Calculated properties

Formula  Symmetry  System  Functional  Remark  Result  measured
Cr2W10N13  P4/mbm  -  r²SCAN  -  net magnetization 0.0 μB/atom  -
orthorhombic GaFe6Te2  Cmcm  -  r²SCAN  -  ρ_calc 7.04 g/cm^3; ΔE vs. competing phases 165 meV atom⁻¹; cohesive energy 3.89 eV atom⁻¹; DOS at EF 0.56 per eV per atom  -
defect chalcopyrite In2HgTe4  -  -  r2SCAN+rVV10  -  bulk modulus B0 29 GPa  In2HgTe4 (defect stannite, I-42m): bulk modulus 29.9 GPa (single crystal, 77 K or room temperature, ultrasonic pulse superposition)
(021) orthorhombic HfBa2Te4 surface  Pbam  -  r2SCAN+rVV10  perhaps lowered by a distortion  specific surface energy 0.4 J/m2  -
orthorhombic SrSiP2  P212121  -  r2SCANh  -  calculated lowest direct bandgap 2.62 eV; calculated Eg (with SOC) 2.43 eV; ρ_calc 3.20 g/cm^3; ΔE vs. competing phases 12 meV atom⁻¹  -
monoclinic Ti3Y2Rb2O10  P21/c  -  r²SCAN  -  E_form -3.3 eV atom⁻¹  -
MoB2O6  P2/c  -  r²SCAN  -  G-modulus 27 GPa; elastic modulus 65 GPa  -
CaCrO4  I41/amd  -  r2SCAN+rVV10  -  average volume per atom 13 A^3/atom  volume 13.89 Å³/atom (diffraction)
Ta2WC3  Immm  -  r²SCAN  -  ρ_calc 14.83 g/cm^3; ΔE vs. competing phases 154 meV atom⁻¹; cohesive energy 8.15 eV atom⁻¹; DOS at EF 0.36 per eV per atom  -
trigonal Mg4KSbTe3  P-3m1  -  optB86b-vdW  -  average volume per atom 33 A^3/atom  -
(001) tetragonal RhLi4H4 surface  I4/m  -  GGA-PBEsol  -  specific surface energy 0.7 J/m2  -
(101) tetragonal SnPb4Au2Pt4Zr4Mg surface  I-4  -  r2SCAN+rVV10  may be polar  specific surface energy 1.4 J/m2  -
Ta2S  P4/nmm  (001) surface  vdW-DF3-opt2  -  E_vac − EF 4.1 eV  -
rhombohedral Cs2Li2Ge4Ta2O15  R32  -  r²SCAN  -  average volume per atom 16 A^3/atom  -
(100) monoclinic Al2GeO5 surface  Cc  -  r²SCAN  may be polar  specific surface energy 1.8 J/m2  -
rhombohedral BaCO3  R3m  -  r2SCAN+rVV10  -  bulk modulus B0 47 GPa  BaCO3 (Pnma): bulk modulus 48 GPa (powder, high-pressure X-ray diffraction)
monoclinic Sn3PdY3  C2/m  -  r²SCAN  -  average energy of a set of vacancies 1.66 eV  -
pyrochlore Pt2Y2O7  -  -  r2SCAN+rVV10  -  E_form -2.3 eV atom⁻¹  -
rhombohedral Mo3Fe2O12  R-3c  -  r2SCAN+U  -  net magnetization 0.0 μB/atom  -
tetragonal Bi3Pt2Rh2Zr3Li2KTe2  P-4m2  -  r2SCAN+rVV10  -  average volume per atom 23 A^3/atom  -
orthorhombic Zn3Sr2O5  Immm  -  the study of doping limits (r2SCAN, against HSE06's band edges)  -  n-type pinning energy below the CBM -0.36 eV; lowest Fermi level attainable by p-type doping, referenced to the VBM 0.38 eV  -
tetragonal Al2Ir8MgSc3Cs2Ge2  I4/mmm  -  r2SCAN+rVV10  -  net magnetization 0.0 μB/atom  -
(041) orthorhombic ReTiN3 surface  Cmcm  -  r²SCAN  -  E_vac − EF 4.0 eV  -
monoclinic Ru2LaP2  P21/m  -  r²SCAN  -  net magnetization 0.0 μB/atom  -
Rb5AgP2  P63/mmc  -  r2SCAN+rVV10  -  calculated energy band gap 0.5 eV  -
Ti3PtAu2BN2  P-3m1  -  r²SCAN  -  ρ_calc 11.67 g/cm^3; ΔE vs. competing phases 66 meV atom⁻¹; cohesive energy 5.84 eV atom⁻¹; DOS at EF 0.38 per eV per atom  -
monoclinic Al2BeMgSi2N6  P21  -  HSE  -  calculated lowest direct bandgap 6.28 eV  -
triclinic NaMn11Ge11O36C  P1  -  HSE  the magnetic order is undecided  maximum magnetic moment on an individual atom 4.22 μ_B; saturation magnetization 0.06 T; magnetic energy difference ΔE = E_other − EFM (lowest-energy other order) -8.8 meV per magnetic atom  -
Au5Bi2Sb4  P-3m1  -  DFT-LDA  -  bulk modulus B0 88 GPa  -
monoclinic CdHg2Se3  Cc  H_i center  a hydrogen-like model (on r2SCAN+rVV10's band mass)  a hydrogen-like estimate  ionization energy of the deepest defect level, measured from the nearer band edge 0.00 eV; EC − ED 0.00 eV  -
orthorhombic AuPdLaBa  Pmmn  -  r2SCAN+rVV10  -  surface energy of the most stable facet and termination 0.42 J/m2; work function Φ for the most stable facet and termination 2.28 eV  -
Hf2TaSi2  P4/mbm  (201) surface  GGA-PBEsol  -  E_vac − EF 4.4 eV  -